Calculated properties

[rSCAN] V3Rh2Pt (space group P4/mmm): mean density of states in a window of roughly ±0.2 eV centred on EF = 0.983 states/eV per atom
[AM05] Pd2Sn3 (space group P6_3/mmc, No. 194), biaxial ε∥ = -4.5%, (10-10) plane: mean density of states in a window of roughly ±0.2 eV centred on EF = 0.318 states/eV per atom
[PBEsol] MgCoIrSn (space group F-43m), +3% biaxial strain in the (110) plane, other dimensions held: mean density of states in a window of roughly ±0.2 eV centred on EF = 0.477 states/eV per atom, average vF = 4.349 10⁵ m/s, near-EF spin polarization = 41.87 %, largest single-site spin moment (m_max) = 0.521 Bohr magnetons, orbital moment m_orb of the most strongly magnetic element = 0.012 Bohr magnetons, strain energy = 28.39 meV atom⁻¹
[PBEsol] WMoP2Sb2 (space group Cm): mean density of states in a window of roughly ±0.2 eV centred on EF = 0.219 states/eV per atom
[r²SCAN] Mg4LaGe3 (space group P4/mmm, No. 123): mean density of states in a window of roughly ±0.2 eV centred on EF = 0.326 states/eV per atom, arithmetic mean of the Voigt and Reuss shear moduli = 34.61 GPa, Hill Young's modulus EH = 87.27 GPa, single-crystal elastic constant C11 = 124.2 GPa, single-crystal elastic constant C12 = 22.12 GPa, single-crystal elastic constant C13 = 38.61 GPa
[PBEsol] In2Te (space group Fmm2, No. 42), [100], [010] shear strain component = +3.6%: mean density of states in a window of roughly ±0.2 eV centred on EF = 0.377 states/eV per atom, average vF = 7.753 10⁵ m/s, strain energy = 3.361 meV atom⁻¹, σ_shear = 1.004 GPa
[PBEsol] Pt6GeSi2 (space group Fmmm, No. 69), biaxial ε∥ = +0.8%, (001) plane: mean density of states in a window of roughly ±0.2 eV centred on EF = 0.257 states/eV per atom, strain energy = 2.484 meV atom⁻¹, average in-plane stress (σxx + σyy)/2 (tensile > 0) = 3.301 GPa
[TPSS] Zr2TiCN2 (space group P3m1, No. 156): mean density of states in a window of roughly ±0.2 eV centred on EF = 0.327 states/eV per atom
[mBEEF] TiTaFeCo (space group F-43m, No. 216), biaxial ε∥ = -1%, (001) plane: mean density of states in a window of roughly ±0.2 eV centred on EF = 0.617 states/eV per atom, average vF = 3.522 10⁵ m/s, near-EF spin polarization = 54.60 %, largest single-site spin moment (m_max) = 1.391 Bohr magnetons, strain energy = 3.376 meV atom⁻¹, average in-plane stress (σxx + σyy)/2 (tensile > 0) = -3.352 GPa
[r²SCAN] CoPtPdSi3 (space group P4mm, No. 99), under 20 GPa: mean density of states in a window of roughly ±0.2 eV centred on EF = 0.409 states/eV per atom
[SCAN] Zr2IrRu3 (space group R-3m, No. 166), biaxial ε∥ = +0.75%, (0001) plane (remark: doubtful: the average over energy may be far from the value at the Fermi level itself, and can even change the other way): mean density of states in a window of roughly ±0.2 eV centred on EF = 1.091 states/eV per atom
[r²SCAN+D3(BJ)] TiSnTaS6 (space group R3), +1.6% biaxial strain in the (0001) plane, other dimensions held: mean density of states in a window of roughly ±0.2 eV centred on EF = 0.204 states/eV per atom, strain energy = 5.432 meV atom⁻¹, average in-plane stress (σxx + σyy)/2 (tensile > 0) = 2.506 GPa
[HSE06] TaSn2S2Se4 (space group C2/m, No. 12): mean density of states in a window of roughly ±0.2 eV centred on EF = 0.106 states/eV per atom
[HSE06] VMo5Si2 (space group P-4m2, No. 115): mean density of states in a window of roughly ±0.2 eV centred on EF = 0.376 states/eV per atom
[optB88-vdW] SnGeTe3 (space group P-31m), -1% biaxial strain in the (0001) plane: mean density of states in a window of roughly ±0.2 eV centred on EF = 0.424 states/eV per atom, strain energy = 1.341 meV atom⁻¹, average in-plane stress (σxx + σyy)/2 (tensile > 0) = -0.661 GPa
[LAK] MgLa2MoO6 (space group R-3, No. 148): mean density of states in a window of roughly ±0.2 eV centred on EF = 0.456 states/eV per atom, near-EF spin polarization = 100 %, largest single-site spin moment (m_max) = 1.645 Bohr magnetons
[r²SCAN] Ba2Ag4In3Ga (space group P-4m2), -1% uniaxial strain along [110]: mean density of states in a window of roughly ±0.2 eV centred on EF = 0.640 states/eV per atom, strain energy = 0.182 meV atom⁻¹, σ (uniaxial, tension positive) = -0.232 GPa
[HSE06] TiZn2Al5 (space group C2/m, No. 12), biaxial ε∥ = -2%, (010) plane: mean density of states in a window of roughly ±0.2 eV centred on EF = 0.247 states/eV per atom, strain energy = 7.392 meV atom⁻¹, average in-plane stress (σxx + σyy)/2 (tensile > 0) = -3.894 GPa
[HSE06] L21 Co2FeSi, [001], [110] shear strain component = +5.4%: mean density of states in a window of roughly ±0.2 eV centred on EF = 0.109 states/eV per atom, near-EF spin polarization = 100 %, largest single-site spin moment (m_max) = 3.211 Bohr magnetons; vs experiment: unstrained Co2FeSi (L2_1 full Heusler, Fm-3m): ordered moment = 2.6 μB (for Fe, 300 K, XMCD at L2)
[WC] titanium digermanide (space group I4/mmm, No. 139): mean density of states in a window of roughly ±0.2 eV centred on EF = 0.918 states/eV per atom, average vF = 4.245 10⁵ m/s
[rev-vdW-DF2] MnFeS2 (space group P-4m2, No. 115), (001) biaxial strain, ε∥ = -1.5%, ε⊥ = 0 (remark: not the ground state; doubtful): mean density of states in a window of roughly ±0.2 eV centred on EF = 0.781 states/eV per atom, average vF = 1.616 10⁵ m/s, near-EF spin polarization = -47.38 %, largest single-site spin moment (m_max) = 2.353 Bohr magnetons, E_MCA (positive: easy axis, negative: easy plane) = -0.019 meV atom⁻¹, K_MCA (> 0 for an easy axis) = -0.183 MJ/m³
[r²SCAN] NbV2C2 (space group R-3m, No. 166): mean density of states in a window of roughly ±0.2 eV centred on EF = 0.495 states/eV per atom
[HISS] CaCo2Ge2 (space group I4/mmm, No. 139), in the unit cell of CaCo2Sn2 (remark: doubtful: a control may not isolate what it is meant to, or may not be quite as described): mean density of states in a window of roughly ±0.2 eV centred on EF = 0.328 states/eV per atom
[PBEsol+SOC] Mn2FeIr2CoGa2 (space group P-4m2): mean density of states in a window of roughly ±0.2 eV centred on EF = 0.741 states/eV per atom, largest single-site spin moment (m_max) = 2.847 Bohr magnetons, largest single-atom μ_orb (magnitude) = 0.080 Bohr magnetons
[v2-sregTM] Co5Ni (space group Cmmm), +1.6% uniaxial strain along [100]: mean density of states in a window of roughly ±0.2 eV centred on EF = 1.011 states/eV per atom, near-EF spin polarization = -72.13 %, largest single-site spin moment (m_max) = 1.786 Bohr magnetons
[HSE12] BaTaO2 (space group C2/m): mean density of states in a window of roughly ±0.2 eV centred on EF = 0.466 states/eV per atom, average vF = 4.632 10⁵ m/s
[PBEsol] Cu3Sn (space group P63/mmc), +1.5% shear strain between [0001] and [11-20] (remark: doubtful): mean density of states in a window of roughly ±0.2 eV centred on EF = 0.287 states/eV per atom
[LDA] NbV2Se4Te2 (space group P3m1), no spin: mean density of states in a window of roughly ±0.2 eV centred on EF = 1.297 states/eV per atom
[PBEsol] W5Ni (space group Cmmm, No. 65): mean density of states in a window of roughly ±0.2 eV centred on EF = 0.709 states/eV per atom, arithmetic mean of the Voigt and Reuss shear moduli = 104.7 GPa, Hill Young's modulus EH = 281.6 GPa, νH = 0.345, longitudinal wave velocity of the polycrystalline aggregate = 4.940 km/s, transverse sound velocity vt of the polycrystalline aggregate = 2.401 km/s
[PBEsol] FePd4Ni4 (space group C2/m, No. 12): mean density of states in a window of roughly ±0.2 eV centred on EF = 1.140 states/eV per atom, near-EF spin polarization = -71.38 %, largest single-site spin moment (m_max) = 3.119 Bohr magnetons
[HSE06] Yb2Sc2O (space group P4/mmm, No. 123), under 8 GPa: mean density of states in a window of roughly ±0.2 eV centred on EF = 0.734 states/eV per atom
[TASK] GeSn3 (space group Pmmn): mean density of states in a window of roughly ±0.2 eV centred on EF = 0.018 states/eV per atom